1. ScAl2N3 (Immm): LDA (remark: doubtful: it includes the strain energy of another functional's geometry) formation energy -1.72 eV per atom
2. Co$_{5}$NbTi$_{4}$ (P4/mmm): AM05 (remark: doubtful: it includes the strain energy of another functional's geometry) formation energy -0.35 eV per atom
3. MgNb2O6 (C2/m): HSE06 formation energy -2.77 eV per atom [experimental value: MgNb2O6 (Pbcn): formation enthalpy -2.966 eV/atom (powder, DSC heat of reaction of MgO with Nb2O5)]
4. Ag2HgSiSe3Te (Cm): r²SCAN formation energy -0.27 eV per atom
5. CsHgLiSe$_{2}$ (I-4m2): PBEsol+D3(BJ) formation energy -0.95 eV per atom
6. La$_{4}$N$_{2}$O$_{3}$ (C2/m): PBEsol formation energy -2.44 eV per atom
7. TiSiC2 (P3m1): PBEsol formation energy -0.11 eV per atom
8. IrScTi (P-62m): PBEsol formation energy -0.71 eV per atom